Computed values

When AlSc3N4 (space group R-3m) is calculated with PBEsol, the volume is 10.5 Å³/atom. When Al2GaScN4 (space group P-42m) is calculated with PBE, the volume is 12.0 Å³/atom. We ran r2SCAN+rVV10 on HfAl2SrO6 (space group R32) and found that its volume is 10.1 Å³/atom. We ran PBEsol on VNbC (space group P3m1) (+1.5% isotropic strain within the (11-20) plane) and found that its volume is 12.5 Å³/atom. We ran MACE-MPA-0 (machine-learned potential) on Bi2Ag3PS6 (space group P-3m1) and found that its volume is 21.1 Å³/atom. We ran PBE+U on Fe6GdGe5Si (space group Cmcm) and found that its volume is 14.1 Å³/atom. When Hg2SSe (space group P-4m2) is calculated with Stillinger-Weber (force field), the volume is 26.6 Å³/atom. We ran r2SCAN on Al3P2As (space group P3m1) and found that its volume is 21.3 Å³/atom. Experiment gives CsF (Fm-3m) at ambient pressure a volume of 27.11 Å³/atom (diffraction). We ran PBEsol on rock-salt cesium fluoride (under 1 GPa pressure) and found that its volume is 25.6 Å³/atom. When CuYS2O8 (space group Amm2) is calculated with LDA, the volume is 12.5 Å³/atom. When Zn2SnSe3 (space group Immm) is calculated with MACE-MPA-0 (machine-learned potential), the volume is 22.1 Å³/atom. When SnGe3 (space group R3m) is calculated with PBEsol, the volume is 25.8 Å³/atom.